First-principles data

Compound & Symmetry & System & Method & Mean atomic volume [Å³/atom] & experiment \\
\hline
PtN₂O₂ & R-3m, rhombohedral & +2.4% uniaxial strain along [1-100] & vdW-DF-cx & 13.4 & - \\
HfAg₂Cl₆ & R-3, rhombohedral & - & r2SCAN+D3(BJ) & 23.9 & - \\
Sn₂SrBa₃O₈ & Amm2, orthorhombic & - & rigid-ion Morse (force field) & 16.0 & - \\
CoTi₂ & I4/mmm, tetragonal & - & r2SCAN meta-GGA & 14.5 & CoTi2 (Fd-3m): volume 12.70 Å³/atom (diffraction) \\
AuCu5P & P4/mmm & - & PET-OMat-S (machine-learned potential) & 13.6 & - \\
CuNi₆Mn & P4/mmm, tetragonal & - & DFT (PBEsol) & 10.7 & - \\
Ge₆Si₅C₅ & Cm, monoclinic & - & r2SCAN meta-GGA & 14.7 & - \\
Cu₂Cd₄S₅O & C2/m, monoclinic & at 7.5 GPa & DFT (PBEsol) & 16.3 & - \\
PtNi₆Ge₄ & P3m1, trigonal & - & DFT (PBEsol) & 12.9 & - \\
Al6Si5 & R-3c & - & DFT (PBEsol) & 19.1 & - \\
Cu₂LuYSi₂ & P-6m2, hexagonal & - & DFT (PBEsol) & 17.5 & - \\
Sc₃GeN & Pm-3m, cubic & at 12 GPa & r2SCAN meta-GGA & 15.1 & - \\